Simulation summary

When orthorhombic ZnSiN2 (Pna21) is calculated with Boltzmann equation in the hybrid HSE06, the wave-like tunneling fraction of κL at 300 K from the Boltzmann transport equation with HSE06 is 0.41 %, the max-to-min anisotropy ratio of the phonon thermal conductivity at 300 K from HSE06 BTE calculations is 1.19, the lattice contribution to the thermal conductivity at 300 K, minimized over direction (Boltzmann equation, HSE06 hybrid functional) is 51.24 W/mK, the mean relative phonon linewidth at 300 K (HSE06) is 0.7 % and the average κL at 300 K (HSE06, BTE) is 54.80 W/mK.
We ran derived from AMSET without the carriers' screening of phonons (r2SCAN's bands fitted to HSE06's, with spin-orbit coupling), and from the phonons' Boltzmann equation (r2SCAN) on Cu2InAlO4 (P-3m1, no. 164) and found that its ZT_max (p-type, T = 600 K, κph scaled from 300 K) is 0.119.
We ran r2SCAN meta-GGA on La3Ni2Ga3 (Cmcm, no. 63) and found that its plasma frequency anisotropy ωp,mid/ωp,max along the principal axes is 0.75, its solar absorption efficiency of a flat surface is 39 %, its T_vis (daylight, 10 nm thick film) is 25 %, its plasmonic figure of merit −ε′/ε″ at 633 nm is 0.14, its spectral reflectance at 633 nm is 56 % and its variation of reflectance R with polarisation at 633 nm is 6 points.
When the (10-11) surface of Rh3Cu (R-3m, no. 166) is calculated with r2SCAN meta-GGA, the workfunction is 4.88 eV.
We ran r2SCAN meta-GGA on TaNb2Au (Cmmm) and found that its shear modulus is 58 GPa and its Young's modulus is 158 GPa.
When the (20-21) surface of Zr2AlC MAX phase (P6_3/mmc, no. 194) is calculated with r2SCAN meta-GGA, the γ_surf is 1.83 J m-2.
We ran r2SCAN meta-GGA on the (011) surface of RaP8 (P-1, no. 2) and found that its γ_surf is 0.60 J m-2.
We ran r2SCAN, from the optical spectrum on Pb4Os6O19 (I23, no. 197) and found that its Drude plasma frequency is 0.49 eV.
We ran r2SCAN+rVV10 on Ag2TeSe2 (Cmc2_1, no. 36) and found that its bulk modulus B0 is 22 GPa.
We ran r2SCAN meta-GGA on CoTe (P63/mmc) and found that its maximum local moment m_max is 1.53 μB, its magnetization is 0.00 T, its spin polarization ratio at the Fermi energy (absolute value) is 0.00 % and its ferromagnetic stabilization energy relative to the lowest competing magnetic order is -10 meV per magnetic atom.
We ran r2SCAN+U on the (120) surface of orthorhombic perovskite CaMnO3 and found that its γ_surf is 1.54 J m-2.
We ran r2SCAN+U on NdFeO3 (Pnma, no. 62) and found that its volume is 11.9 Å³ per atom. In the lab, it shows a volume of 11.82 Å³/atom (293 K, diffraction).
When the (001) surface of Tm2Te4O11 (C2/c, no. 15) is calculated with r2SCAN meta-GGA, the γ_surf is 0.30 J m-2.
When chalcopyrite MgSiAs2 (I-42d) (temperature: 300, mass of: Mg, mass: 112.4) is calculated with Boltzmann equation in r2SCAN, with Mg's mass set to 112.4, the share of κ_lat due to interband phonon tunnelling at 300 K (r2SCAN, Boltzmann equation, mass substitution on one element) is 0.96 %, the Γ_4ph/Γ_total of heat-carrying phonons at 300 K (r2SCAN, BTE, mass of one element changed) is 8.4 %, the mean free path above which phonons carry half of the heat at 300 K (Boltzmann transport equation, r²SCAN, altered mass for one element) is 253.6 nm, the a-axis lattice thermal conductivity κ_lat at 300 K with mass substitution on one element (r2SCAN, phonon BTE) is 10.78 W/mK, the b-axis lattice thermal conductivity at 300 K (BTE, r2SCAN) with the atomic mass of one element changed is 10.78 W/mK and the κph ∥ c (300 K, phonon BTE, DFT-r2SCAN, modified mass for one element) is 9.62 W/mK.
When SrBe2N2 (I4/mcm, no. 140) is calculated with r2SCAN meta-GGA, the volume is 11.8 Å³ per atom. Experimentally, it has a volume of 11.93 Å³/atom (diffraction).
When CdZn4Se5 (I-4, no. 82) is calculated with r2SCAN+rVV10, Reuss's bound at 300 K, the BR (300 K, r2SCAN) is 63.1 GPa.
We ran r2SCAN, for the best-conducting or the mean polarisation on Heusler Pd2MnGe (Fm-3m, no. 225) (remark: above a zero of ε1 at 2.32 eV that is too damped to count) and found that its lowest plasmon excitation energy (polarization-averaged or polarized along the best-conducting direction) is 13.33 eV.
We ran r2SCAN meta-GGA on Gd2Au3In5 (Cmc2_1, no. 36) and found that its D_calc is 10.75 g/cm^3, its decomposition energy (negative if stable) is 1 meV per atom, its cohesive energy is 3.63 eV per atom and its density of states at the Fermi level is 0.33 per eV per atom.
When Ti3C2As (P6_3/mmc, no. 194) is calculated with r2SCAN with the coupling to phonons, the Sommerfeld coefficient γ (r2SCAN, SOC-corrected where applicable) is 17.56 mJ/(mol K²).
We ran HSE06 hybrid DFT on Li2MgGeTe4 (I-4, no. 82) and found that its calculated band gap Eg is 1.89 eV.
When Ba3GeO (Pnma, no. 62) is calculated with r2SCAN+rVV10, the a-axis lattice thermal conductivity at 300 K (r2SCAN, phonon BTE) is 1.15 W/mK, the b-axis lattice thermal conductivity at 300 K from the Boltzmann transport equation with r2SCAN is 1.20 W/mK, the κL,c(300 K) from DFT (r2SCAN) + phonon BTE is 1.25 W/mK, the Λ at κ_cum/κL = 0.5 (r2SCAN phonon BTE, 300 K) is 9.9 nm, the r2SCAN-BTE orientationally averaged lattice thermal conductivity at 300 K in the isotopically pure limit is 1.21 W/mK and the 4-phonon to total scattering rate ratio for heat-carrying modes (phonon BTE, r2SCAN, 300 K) is 10.9 %. In the lab, it shows a thermal conductivity of 0.77 W/(m K) (polycrystal, 80.4% dense, 300 K, less the electrons' part, laser flash).
We ran r2SCAN meta-GGA on Fe3Zn4 (P63/m) and found that its D_calc is 7.95 g/cm^3, its decomposition energy (negative if stable) is 32 meV per atom, its cohesive energy is 2.82 eV per atom and its density of states at the Fermi level is 0.35 per eV per atom.
When CsTlCaO3 (Cmcm) is calculated with r2SCAN0, the calculated band gap Eg is 3.73 eV.
When CaCrO3 (Pnma) is calculated with GGA-PBEsol, the calculated band gap Eg is 0.00 eV.